First-principles data

| formula | symmetry | experiment | method | volume [Å³ per atom] |
|---|---|---|---|---|
| hexagonal CaPtP | #187 | - | r2SCAN meta-GGA | 19.9 |
| SrNpO4 | C2/m | - | r2SCAN meta-GGA | 13.8 |
| tetragonal LaAu4Al8Ge | #139 | - | r2SCAN meta-GGA | 18.9 |
| C14H17ClN2O3 | P-1 | - | r2SCAN+rVV10 | 9.1 |
| tetragonal Sr2Cu3AgGe4 | #115 | - | r2SCAN meta-GGA | 19.2 |
| monoclinic La4Pd10In21 | #12 | volume 21.19 Å³/atom (diffraction) | r2SCAN meta-GGA | 21.8 |
| rhombohedral Cs2CaVBr6 | #166 | - | r2SCAN+U+rVV10 | 33.4 |
| monoclinic Ta2PdSe4S2 | #12 | - | r2SCAN+rVV10 | 21.6 |
| monoclinic K4Pa3Si4O17 | #12 | - | r2SCAN meta-GGA | 17.4 |
| orthorhombic Mg6PtCu2 | #71 | - | r2SCAN meta-GGA | 17.7 |
| tetragonal K2NiCl5 | #107 | - | r2SCAN+U+rVV10 | 26.4 |
| tetragonal Sr2Ni3PdSb4 | #115 | - | r2SCAN meta-GGA | 21.3 |
| triclinic C9H16N3O5P | #2 | - | r2SCAN+rVV10 | 8.6 |
| monoclinic K3Pr2HoTe6 | #12 | - | r2SCAN+rVV10 | 36.5 |
| orthorhombic Pd3BiAs | #71 | - | r2SCAN meta-GGA | 18.7 |
| tetragonal Mg3Ni2Pd | #123 | - | r2SCAN meta-GGA | 14.4 |